First-principles data

PBE+D3(BJ) run on trigonal ScGaS₃ (space group P3m1, trigonal), at 1 GPa finished: mean atomic volume = 20 Å³ per atom
r²SCAN run on triclinic Hf₃ZrO₈ (space group P1, triclinic), +3% shear strain between [010] and [001] finished: electron band mass = 1.49 m_0
PET-OMAD-S (machine-learned potential) run on orthorhombic Pd₂GeSi (space group Pmn2₁, orthorhombic), -1% biaxial strain in the (010) plane finished: strain energy = 1.626 meV per atom, half-trace of the in-plane stress tensor (compression negative) = -1.753 GPa
GGA-PBEsol run on HfW2S3Se3, sheet, +1.5% biaxial strain in its plane finished: theoretical smallest valence-to-conduction band gap at the same k-point = 0.505 eV
GGA-PBE run on Cd4S3Se (space group P3m1), -1.5% biaxial strain in the (0001) plane (remark: without LO-TO splitting) finished: ω_max(Γ) = 284 cm^-1
WC run on trigonal MgZn₅O₆ (space group P3m1, trigonal) finished: theoretical band-gap energy = 0.9 eV
GGA-PBE run on FeNi2O4 (space group Fd-3m) (remark: doubtful) finished: lattice parameter a = 8.107 Å, D_calc = 5.915 g/cm³, average distance from each atom to its closest neighbor = 1.859 Å, d_min(O–first shell) = 1.803 Å, longest O bond length in the first coordination shell = 2.000 Å
PET-OMat-S (machine-learned potential) run on Al2PAs (space group Pmn21) finished: lowest zone-centre optic mode frequency (negative when imaginary) = 86.57 cm^-1
GGA-PBE run on hexagonal LaNiP (space group P6₃/mmc, hexagonal) finished: magnetization M = 0.0 μB/atom
r²SCAN run on tetragonal KMgP (space group P4/nmm, tetragonal) finished: mean atomic volume = 25 Å³ per atom
MACE-MPA-0+D3(BJ) (machine-learned potential) run on rhombohedral Al₄C₃, +3% biaxial strain in the (11-20) plane finished: strain energy = 19.54 meV per atom, half-trace of the in-plane stress tensor (compression negative) = 8.849 GPa
GGA-PBEsol run on ferroelectric orthorhombic HfO₂, +1% biaxial strain in the (001) plane finished: lattice parameter a = 5.257 Å, length of lattice vector b = 5.048 Å, lattice constant c = 4.990 Å, D_calc = 10.56 g/cm³, average distance from each atom to its closest neighbor = 2.061 Å, d_min(Hf–first shell) = 2.035 Å; vs observed: unstrained HfO2 (phase not stated): density = 10.2 g/cm³
SCAN run on cubic Na₃GaF₆ (space group Fm3̄m, cubic), on the lattice of Na3InF6 (remark: doubtful) finished: harmonic mean of the directional hole effective masses = 3.981 m_0
GGA-PBE run on monoclinic AlAg (space group C2/m, monoclinic) finished: mean atomic volume = 17 Å³ per atom; vs observed: AlAg (R-3m): volume = 17.18 Å³/atom (diffraction)
LDA run on tetragonal ZrSiS (space group P4/nmm, tetragonal) finished: bulk elastic modulus = 149 GPa; vs observed: bulk modulus = 141 GPa (tetragonal PbFCl-type, high-pressure synchrotron XRD)
GGA-PBEsol run on pyrite-type PtSb2 (space group Pa-3) finished: mean atomic volume = 22 Å³ per atom; vs observed: volume = 22.28 Å³/atom (diffraction)
PET-OMat-S (machine-learned potential) run on monoclinic BaScGa₈ (space group C2/m, monoclinic) finished: formation energy from the elements = -0.3 eV atom⁻¹
RPBE run on Sn2SO, sheet, +2% biaxial strain in its plane (remark: doubtful) finished: electron affinity = 3.4 eV
PBE+D3(BJ) run on tetragonal AgSbF₂Br₂ (space group P4mm, tetragonal), -0.5% biaxial strain in the (001) plane finished: relative change in the (001) interplanar spacing = 0.936 %
r²SCAN run on monoclinic Mg₂SnSiN₄ (space group C2, monoclinic), +1.2% biaxial strain in the (001) plane finished: longest Mg bond length in the first coordination shell = 2.139 Å, relative change in the (001) interplanar spacing = -0.981 %
optB88-vdW run on orthorhombic Ag₂GaAlS₄ (space group Aem2, orthorhombic) (remark: doubtful: it includes the strain energy of another functional's geometry) finished: total-energy difference E − E(ordered I4̄) = 61.63 meV per atom
r²SCAN run on orthorhombic HfTi₂NbO₈ (space group Imm2, orthorhombic) finished: D_calc = 6.048 g/cm³, average distance from each atom to its closest neighbor = 1.987 Å, lattice parameter a = 6.628 Å, length of lattice vector b = 6.706 Å, lattice constant c = 6.117 Å, average Nb-site bond length (6 nearest neighbors) = 2.006 Å
GGA-PBEsol run on orthorhombic LiH₂OBr (space group Cmcm, orthorhombic) finished: electron band mass = 0.37 m_0
PET-OMat-S (machine-learned potential) run on Co2Ni2Ag (space group R-3m) finished: single-crystal elastic constant C44 = 49.39 GPa, Poisson's ratio (Hill) = 0.323, longitudinal sound velocity v_l (polycrystalline) = 5.201 km s⁻¹, transverse sound velocity v_t of the polycrystalline aggregate = 2.661 km s⁻¹, Debye temperature derived from elastic moduli = 384.3 K